Q: What does HSE06 give for Cd6Zn2Se5Te3 (P3m1)?
A: The volume is 29.8 A^3/atom.

Q: What does PBEsol give for CuGaAl (P4/nmm, no. 129)?
A: The average DOS within approximately ±0.2 eV of the Fermi level is 0.284 states/eV per atom, the polycrystalline shear modulus in the Voigt-Reuss-Hill approximation is 49.72 GPa, the Young's modulus (Voigt–Reuss–Hill average) is 127.7 GPa, the elastic constant C11 is 170.1 GPa, the elastic constant C12 is 51.10 GPa and the elastic constant C13 is 69.75 GPa.

Q: What does PBEsol give for Al₃BP₃As (Pmm2, no. 25)?
A: The polycrystalline shear modulus in the Voigt-Reuss-Hill approximation is 53.68 GPa, the Young's modulus (Voigt–Reuss–Hill average) is 135.0 GPa, the Poisson's ratio (Hill) is 0.258, the H_V (empirical estimate) is 8.106 GPa and the polycrystalline P-wave velocity is 7.507 km s⁻¹.

Task: estimate the PBEsol+D3(BJ) result for strontium zincate (Pnma, no. 62) (remark: doubtful: this method may have relaxed the cell to another structure than the given one).
Answer: computed VBM–CBM gap 1.99 eV
In the lab, SrZnO2 (Pnma) shows a band gap of 3.95 eV (nanostructure, optical absorption edge).

Task: estimate the r2SCAN+D4 result for Be₄S₃O (P4̄3m, no. 215).
Answer: ΔH_f -1.54 eV per atom

Q: What does PET-OMAD-S (machine-learned potential) give for gallium(III) antimonide (R3̄m, no. 166)?
A: The bulk modulus K is 46 GPa.
As measured, GaSb (F-43m) has a bulk modulus of 56 GPa (polycrystal, 298 K).

Q: What does r2SCAN+SOC give for SrMg₂PtSn (Fmm2, no. 42)?
A: The average DOS within approximately ±0.4 eV of the Fermi level is 0.485 states/eV per atom.

Q: What does rVV10 give for Ge₂S₃Te (Pm, no. 6)?
A: The ΔH_f is -0.18 eV per atom.

Task: estimate the GLLB-SC result for SnTiF₆ (Fm3̄m, no. 225).
Answer: hole eff. mass (directional harmonic avg.) 0.744 m_0

Q: What does r²SCAN give for CuMgAs (P6₃mc, no. 186)?
A: The volume is 19.5 A^3/atom.
As measured, CuMgAs (P4/nmm) has a volume of 16.31 Å³/atom (diffraction).

Task: estimate the N12 result for Ti₂Ga (I4/mmm, no. 139).
Answer: volume 15.8 A^3/atom
Experiment gives Ti2Ga (P63/mmc) a volume of 16.15 Å³/atom (diffraction).

Task: estimate the LDA result for LaPt2Zn3 (P6/mmm).
Answer: volume 17.1 A^3/atom

Task: estimate the PET-OMAD-S (machine-learned potential) result for In₂AlP₂As (I4̄m2, no. 119).
Answer: elastic constant C44 40.00 GPa, Poisson's ratio (Hill) 0.299, H_V (empirical estimate) 4.629 GPa, polycrystalline P-wave velocity 4.905 km s⁻¹, polycrystalline transverse sound velocity 2.624 km s⁻¹ and elastic-constant Debye temperature T_D 300.6 K

Task: estimate the r2SCAN+D3(BJ) result for Ca₂Bi₂O₇ (C2/m, no. 12).
Answer: conduction-band effective mass 0.44 m_0

Q: What does PBEsol give for CGe (C2/m, no. 12)?
A: The volume is 12.0 A^3/atom.

Q: What does HSE06 give for CaPt₃Al₂ (P6/mmm, no. 191)?
A: The bulk modulus K is 145 GPa.

Task: estimate the PBEsol+DMFT result for MnCu₂Al₃ (Cmmm, no. 65).
Answer: largest lasting magnetic moment of any d shell in the paramagnetic regime 1.673 Bohr magnetons and highest instantaneous on-site magnetic moment of the d electrons 2.411 Bohr magnetons

Q: What does PET-MAD-S 1.6 (machine-learned potential) give for InAlN₂ (P3m1, no. 156) (+0.8% [11̄00] uniaxial strain)?
A: The volume is 12.9 A^3/atom.

Q: What does PET-OMat-S+D3(BJ) (machine-learned potential) give for Al₂CS (I4̄2d, no. 122)?
A: The polycrystalline shear modulus in the Voigt-Reuss-Hill approximation is 68.67 GPa, the Young's modulus (Voigt–Reuss–Hill average) is 172.4 GPa, the elastic constant C11 is 179.3 GPa, the elastic constant C12 is 82.76 GPa, the elastic constant C13 is 90.91 GPa and the elastic constant C33 is 170.5 GPa.

Task: estimate the optPBE-vdW result for Ti₂CuGe (P4/mmm, no. 123) ((001) plane strained biaxially by -1%).
Answer: lowest optical phonon frequency at Γ (imaginary shown as negative) 123.1 cm⁻¹

Q: What does HSE03 give for SrMgAgSn2 (I-4m2) (-1.5% uniaxial strain along [001]) (remark: without LO-TO splitting)?
A: The maximum zone-center phonon frequency (no LO-TO splitting) is 235 cm⁻¹.

Task: estimate the GW (G0W0 from PBE) result for SrAg₂PbCl₆ (R3̄, no. 148) (under 4.5 GPa).
Answer: computed minimum vertical band gap 4.946 eV

Task: estimate the PBEsol result for CuYGe (P6₃mc, no. 186) (remark: doubtful).
Answer: lattice parameter c 7.191 Å
In the lab, it shows a = 4.222, c = 7.331 Å (polycrystal, powder X-ray diffraction).

Q: What does r²SCAN give for Ge₇STe₆ (R3̄m, no. 166)?
A: The lowest optical phonon frequency at Γ (imaginary shown as negative) is -136.7 cm⁻¹.

Q: What does HSE06 give for BaLa₂InN (P4/mmm, no. 123)?
A: The computed VBM–CBM gap is 0.00 eV.

Q: What does PBEsol give for Ge₃Si (P4̄m2, no. 115) (under 2 GPa) (remark: doubtful)?
A: The mean κ_lat (T = 300 K) is 42.82 W/(m·K), the lattice thermal conductivity perpendicular to the c axis at 300 K is 45.71 W/(m·K), the c-axis component of the lattice thermal conductivity tensor at 300 K is 37.03 W/(m·K) and the κ_l,avg (300 K, no isotope scattering) is 48.30 W/(m·K).

Q: What does PBEsol give for TaC₂ (P6/mmm, no. 191) (in the TaB₂ lattice)?
A: The nearest-neighbor distance averaged over all atoms is 1.995 Å and the average distance from the C site to its 3 nearest neighbors is 1.782 Å.

Task: estimate the SevenNet-0 (machine-learned potential) result for RbRhO2 (R-3m).
Answer: polycrystalline shear modulus in the Voigt-Reuss-Hill approximation 39.50 GPa, Young's modulus (Voigt–Reuss–Hill average) 104.2 GPa, elastic constant C11 182.7 GPa, elastic constant C12 78.19 GPa, elastic constant C13 48.28 GPa and elastic constant C33 156.4 GPa

Task: estimate the HISS+SOC result for Mg₃ZnSe₄ (R3̄m, no. 166).
Answer: volume 19.9 A^3/atom

Q: What does r²SCAN give for Al3Ni2 (Immm) (+2% biaxial strain in the (100) plane)?
A: The computed VBM–CBM gap is 0.00 eV.

Q: What does MS0 give for FeBiTe (P2₁/c, no. 14) (remark: doubtful: the cells may differ in a second way, such as a distortion that only some of them made, so their differences needn't come from the stated change)?
A: The computed minimum vertical band gap is 0.647 eV.

Q: What does mBEEF give for HfZrRuN3 (P3m1)?
A: The average DOS within approximately ±0.2 eV of the Fermi level is 0.325 states/eV per atom.